Calculated properties

We ran SevenNet-l3i5 (machine-learned potential) on KBiTi2O6 [Amm2, no. 38] and found that its mean atomic volume is 12.7 Å3/atom. Measurements on HfGeO4 (I41/a) find a volume of 10.34 Å³/atom (diffraction). We ran DFT-PBE on HfGeO4 (hafnium germanate) [P2_1/c, no. 14] and found that its mean atomic volume is 11.2 Å3/atom. We ran GFN1-xTB (tight binding) on HfTi2V2N5 [R3m, no. 160] (ε_biax = +0.8% in the (0001) plane) and found that its mean atomic volume is 8.8 Å3/atom. When Li2Sr6SbAsO12 [R-3] (+1.6% biaxial strain in the (11-20) plane) is calculated with DFT-PBEsol, the mean atomic volume is 13.7 Å3/atom. We ran DFT-PBEsol on InScN2 [P3m1, no. 156] (uniaxial strain ε = +1% along [1-100]) and found that its mean atomic volume is 14.8 Å3/atom. When FeCoNi6 [R-3m, no. 166] is calculated with DFT-PBEsol, the mean atomic volume is 10.6 Å3/atom. We ran DFT (LDA) on Na6CTe [P-6m2, no. 187] and found that its mean atomic volume is 23.7 Å3/atom. When MgZnGeSb2 [P-6m2, no. 187] (P = 1 GPa) is calculated with MACE-MPA-0 (machine-learned potential), the mean atomic volume is 26.5 Å3/atom. In the lab, HgTe (F-43m) shows a volume of 33.85 Å³/atom (diffraction). We ran DFT-PBEsol on cinnabar-type mercury telluride and found that its mean atomic volume is 30.0 Å3/atom. We ran MACE-MPA-0 (machine-learned potential) on InSe [I4/mcm] (-1% uniaxial strain along [001]) and found that its mean atomic volume is 29.2 Å3/atom. When Nb2Mo2Se5Te3 [Pm, no. 6] (uniaxial strain ε = -0.8% along [001]) is calculated with PBE+D3(BJ), the mean atomic volume is 22.0 Å3/atom. We ran PET-OMAD-S (machine-learned potential) on SrGa2 (strontium digallide) [P6/mmm, no. 191] and found that its mean atomic volume is 25.0 Å3/atom. When Li2IrO3 [C2/m] (+2% uniaxial strain along [001]) is calculated with vdW-DF-cx, the mean atomic volume is 13.0 Å3/atom. We ran DFT-PBEsol on Hf2Ta2NbC5 [R-3m, no. 166] (ε_biax = +1% in the (0001) plane) and found that its mean atomic volume is 11.6 Å3/atom. Measurements on SrCl2 (Fm-3m) find a volume of 28.30 Å³/atom (diffraction). When fluorite-type strontium chloride is calculated with PBE+D3(BJ), the mean atomic volume is 28.0 Å3/atom. We ran DFT-PBEsol on Au4InSb [F-43m] and found that its mean atomic volume is 20.2 Å3/atom. We ran r2SCAN+D4 on In2SeS [P-6m2, no. 187] and found that its mean atomic volume is 28.3 Å3/atom. Experiment gives MnTe (P63/mmc) a volume of 25.08 Å³/atom (diffraction). We ran DFT-PBE on MnTe (manganese telluride) [Fm-3m, no. 225] (spin-unpolarized) and found that its mean atomic volume is 19.1 Å3/atom. We ran MACE-MPA-0 (machine-learned potential) on VFe2Co [P4/mmm] and found that its mean atomic volume is 11.9 Å3/atom. We ran MEAM (force field) on L10 FePd [P4/mmm] (at 1.5 GPa) and found that its mean atomic volume is 13.5 Å3/atom. We ran GFN1-xTB (tight binding) on GeSi7 [R3, no. 146] (ε_biax = -3% in the (0001) plane) and found that its mean atomic volume is 19.7 Å3/atom. When LaBi2 [Cmce, no. 64] (ε_biax = +2% in the (010) plane) is calculated with PET-OMat-S (machine-learned potential), the mean atomic volume is 34.6 Å3/atom. We ran DFT-PBE on W2TiVO8 [Immm] (-1.2% biaxial strain in the (001) plane) (remark: not the ground state) and found that its mean atomic volume is 10.7 Å3/atom. We ran DFT-PBEsol on MoV3O8 [C2/m, no. 12] (ε_biax = +0.75% in the (001) plane) and found that its mean atomic volume is 10.0 Å3/atom.